Sr2MnO2Cl2 (I4/mmm): calculated and measured properties

### Lattice constant c
| source | value | notes |
|---|---|---|
| r²SCAN | 15.13 Å | calculated |
| r2SCAN+rVV10 | 15 Å | calculated |
| experiment | 14.938 Å | 150 K, neutron powder diffraction |

### Lattice constant a
| source | value | notes |
|---|---|---|
| r²SCAN | 4.153 Å | calculated |
| r2SCAN+rVV10 | 4.136 Å | calculated |
| experiment | 4.092 Å | 150 K, neutron powder diffraction |
| experiment | 4.097 Å | 295 K, synchrotron powder XRD |